{"formula": "Cu2CdSiS2Te2", "sg": "C2, monoclinic", "xc": "DFT-HSE06", "lattice parameter a [Å]": 12.36, "lattice constant b [Å]": 5.824, "c [Å]": 5.810, "mass per unit volume [g/cc]": 5.178, "mean nearest-neighbor separation [Å]": 2.348, "conventional unit cell angle β [deg]": 115.8}
{"formula": "Ti5Ir", "sg": "Cmmm", "xc": "DFT-PBEsol", "heat of formation [eV atom⁻¹]": -0.35}
{"formula": "Cd3BeS2Se2", "sg": "R3m, rhombohedral", "xc": "DFT-r2SCAN", "calculated E_gap [eV]": 1.44}
{"formula": "indium gold iodide (InAuI2)", "sg": "C2/m, monoclinic", "xc": "TPSS", "heat of formation [eV atom⁻¹]": -0.26}
{"formula": "Ag2SiS3", "sg": "Cc", "case": "-3% uniaxial strain along [010]", "xc": "HISS", "calculated E_gap [eV]": 3.11}
{"formula": "strontium copper oxide (SrCu2O4)", "sg": "Pmna, orthorhombic", "xc": "DFT-PBEsol", "remark": "without LO-TO splitting", "highest Γ-point phonon frequency [cm^-1]": 679}
{"formula": "ordered Sr0.5Ca0.5Bi2O4", "sg": "Cm, monoclinic", "xc": "rVV10", "bulk modulus [GPa]": 34}
{"formula": "calcium zinc sulfide (CaZn3S4)", "sg": "Amm2, orthorhombic", "xc": "SevenNet-0 (machine-learned potential)", "remark": "without LO-TO splitting", "highest Γ-point phonon frequency [cm^-1]": 318}
{"formula": "Ba2Sc2P2C", "sg": "I4/mmm, tetragonal", "case": "keeping the Ba2Sc2P2O lattice", "xc": "vdW-DF3-opt2", "electronic density of states near the Fermi level (within about 0.2 eV) [states/eV per atom]": 0.292}
{"formula": "RhCu2", "sg": "C2/m", "xc": "PET-OMat-S (machine-learned potential)", "lowest zone-centre optic mode frequency (negative when imaginary) [cm^-1]": 115.8}
{"formula": "ordered Cd0.25Hg0.75Se0.5Te0.5", "sg": "Cmm2, orthorhombic", "xc": "PET-OMat-S (machine-learned potential)", "heat of formation [eV atom⁻¹]": -0.26}
{"formula": "WO2Cl2", "sg": "Pmc2_1, orthorhombic", "case": "(100) biaxial strain, ε∥ = -3%, ε⊥ = 0", "xc": "r²SCAN+rVV10", "mean nearest-neighbor separation [Å]": 1.979, "shortest W–X distance (X in the first shell) [Å]": 1.752, "maximum distance from W to its first-shell neighbors [Å]": 1.784}
{"formula": "BaAl2Te2Se2", "sg": "Pnc2, orthorhombic", "xc": "DFT-r2SCAN", "remark": "doubtful", "me* [mₑ]": 0.41}
{"formula": "θ-TaN", "case": "ε_biax = +1.5% in the (10-10) plane", "xc": "r²SCAN+SOC", "electronic density of states near the Fermi level (within about 0.2 eV) [states/eV per atom]": 0.021, "E(ε) − E(0) [meV per atom]": 12.04, "half-trace of the in-plane stress tensor (compression negative) [GPa]": 11.71}
{"formula": "lithium thallium bismuth oxide (Li2TlBiO4)", "sg": "I-42m, tetragonal", "xc": "DFT-r2SCAN", "mass per unit volume [g/cc]": 7.763, "mean nearest-neighbor separation [Å]": 2.060, "lattice parameter a [Å]": 5.340, "mean bond length between the Bi site and its 4 nearest neighbours [Å]": 2.263}
{"formula": "intermetallic NbRuNiAl", "sg": "I-4m2, tetragonal", "case": "at a pressure of 6 GPa", "xc": "rSCAN", "calculated E_gap [eV]": 0.00}
{"formula": "CaMn2As2", "sg": "P-3m1", "xc": "SevenNet-l3i5 (machine-learned potential)", "remark": "not the ground state; without LO-TO splitting", "highest Γ-point phonon frequency [cm^-1]": 234}
{"formula": "ordered Mg0.75Zn0.25ZrBi", "sg": "I4mm, tetragonal", "xc": "PET-OMAD-S (machine-learned potential)", "G_VRH [GPa]": 28.38, "polycrystalline Young's modulus (Hill) [GPa]": 72.50, "highest Gamma-point phonon wavenumber of the calculated cell [cm^-1]": 235.8, "ΔE_mix vs. P4/nmm MgZrBi and P4/nmm ZnZrBi [meV per atom]": 10.26, "Poisson's ratio (Hill)": 0.278, "polycrystalline longitudinal sound velocity [km/s]": 3.437}
{"formula": "galena (PbS)", "sg": "Fm-3m", "xc": "DFT (LDA)", "G_VRH [GPa]": 35.35, "polycrystalline Young's modulus (Hill) [GPa]": 89.87, "C11 [GPa]": 163.8, "C12 [GPa]": 16.24, "C44 [GPa]": 20.54, "Poisson's ratio (Hill)": 0.271, "experimental value": "shear modulus = 31.9 GPa (galena, 298 K, Voigt-Reuss-Hill average), Young's modulus = 84 GPa (cubic, polycrystal, 293 K), C11 = 124 GPa (300 K), C12 = 29.8 GPa (300 K), C44 = 25 GPa (single crystal), Poisson's ratio = 0.276 (isotropic average of measured elastic constants)"}
{"formula": "barium selenide (BaSe3)", "sg": "Aea2, orthorhombic", "xc": "DFT-r2SCAN", "cell volume per atom [Å^3/atom]": 32.7, "experimental value": "BaSe3 (P-421m): volume = 28.15 Å³/atom (diffraction)"}
{"formula": "yttrium nickel germanide (YNiGe2)", "sg": "R-3m, rhombohedral", "xc": "PET-OMat-S (machine-learned potential)", "remark": "without LO-TO splitting", "highest Γ-point phonon frequency [cm^-1]": 235}
{"formula": "intermetallic MgAg4Zn2Ga", "sg": "P4/mmm, tetragonal", "xc": "MACE-MPA-0 (machine-learned potential)", "remark": "doubtful: it relaxed to a cell whose proportions differ from the given one's by over 8%", "C44 [GPa]": 36.63, "Poisson's ratio (Hill)": 0.398, "polycrystalline longitudinal sound velocity [km/s]": 3.476, "speed of sound (shear waves, polycrystal) [km/s]": 1.431, "Debye temperature derived from elastic moduli [K]": 187.8}
{"formula": "NaBrF2", "sg": "P63/mmc", "case": "at 8 GPa", "xc": "DFT-HSE06", "remark": "without LO-TO splitting", "highest Γ-point phonon frequency [cm^-1]": 585}
{"formula": "cesium rubidium tungsten fluoride (Cs2RbWF6)", "sg": "Fm-3m, cubic", "xc": "r²SCAN-L", "electronic density of states near the Fermi level (within about 0.2 eV) [states/eV per atom]": 1.643}